Calculated properties

- ScInAl2N4 (space group I-4): PBE (remark: without LO-TO splitting) highest Γ-point phonon frequency 659 1/cm
- FeCl2 (space group C2/m), (001) in-plane biaxial strain of +1.5%: rev-vdW-DF2 (remark: not the ground state) average volume per atom 21.0 A^3/atom; vs measured: unstrained FeCl2 (R-3m): volume = 21.91 Å³/atom (diffraction)
- Hg3BN3 (space group P4/mmm): HSE03 computed E_gap 0.00 eV
- RuIr (space group P-6m2), (0001) in-plane biaxial strain of -2%: RPBE DOS within ~0.2 eV of EF 0.878 states/eV per atom, Fermi-surface average of vF 5.787 10⁵ m/s
- HfSnO4 (space group Cmmm): SevenNet-0 (machine-learned potential) average volume per atom 12.7 A^3/atom
- Sr2CrN3 (space group P-1), at 3 GPa: MS2 (remark: doubtful) harmonic mean of the directional hole effective masses 2.501 m_0
- Ga2AlPSb2 (space group P3m1): r²SCAN E_form -0.25 eV atom⁻¹
- ordered HgS0.5Se0.5 (space group P3m1), (0001) in-plane biaxial strain of -2.25%: PET-OMat-S (machine-learned potential) average volume per atom 28.1 A^3/atom
- ordered Ga0.25Al0.75N (space group Pm), Pm site ordering, fraction of unlike pairs = 38%: PBEsol E_form -1.29 eV atom⁻¹
- LiCo2GaO4 (space group C2/m), +3% biaxial strain in the (001) plane: PBEsol average volume per atom 9.7 A^3/atom
- K2Bi2Fe2O7 (space group P-3m1): PBE+U length of lattice vector a 6.034 Å, unit cell dimension c 8.446 Å
- YInAl2N4 (space group Cm): PBE ρ_calc 5.646 g/cm3, ⟨dNN⟩ 2.075 Å, length of lattice vector a 10.41 Å, b-axis lattice constant 3.134 Å, unit cell dimension c 5.705 Å, conventional unit-cell parameter β 97.65 deg
- KEuPd5Cu5 (space group Cmm2): PET-OMat-S (machine-learned potential) B0 92 GPa
- HfSe2 (space group Pa-3): rev-vdW-DF2 ΘD (elastic) 241.8 K
- BaCaTi2O6 (space group Fm-3m): PBEsol average volume per atom 12.0 A^3/atom
- ZrNbMn (space group Imma): PBEsol computed E_gap 0.00 eV
- NiSc2SnO6 (space group P-6m2): rigid-ion Morse (force field) (remark: doubtful: it relaxed to a cell whose proportions differ from the given one's by over 8%) average volume per atom 12.3 A^3/atom
- HfZr2TiO8 (space group Pm), (100) in-plane biaxial strain of -1.5%: PBEsol (remark: doubtful) electron effective mass m* 3.19 m_0
- Ga3As2N5 (space group I-4m2): PET-OMat-S (machine-learned potential) lowest zone-center optical phonon frequency (negative if imaginary) -249.5 1/cm
- wurtzite AlN (space group P63mc), uniaxially strained by -3% along [11-20]: GW (G₀W₀@PBE) computed minimum direct energy gap 5.848 eV; vs measured: unstrained AlN (2H, P63mc): band gap = 6.2 eV (300 K)
- ordered In0.25Ga0.75N (space group Amm2), (010) in-plane biaxial strain of -0.5%: LDA computed E_gap 0.72 eV; vs measured: In0.25Ga0.75N (alloy, P63mc): band gap = 2.55 eV (film, 105 nm, 295 K, optical transmission)
- K8Te3Se (space group Pm-3m): PBE lowest zone-center optical phonon frequency (negative if imaginary) 57.00 1/cm, average ε∞ 3.446, orientationally averaged refractive index in the long-wavelength limit 1.856, Δn (ne − no) 0.000
- ScCo6InN2 (space group P4/mmm): PBEsol DOS within ~0.2 eV of EF 0.652 states/eV per atom, electron spin polarization in an energy window around EF -19.19 %, largest atomic spin magnetic moment 0.911 μB
- ZrGeSi2O8 (space group C2): SevenNet-0 (machine-learned potential) B0 8 GPa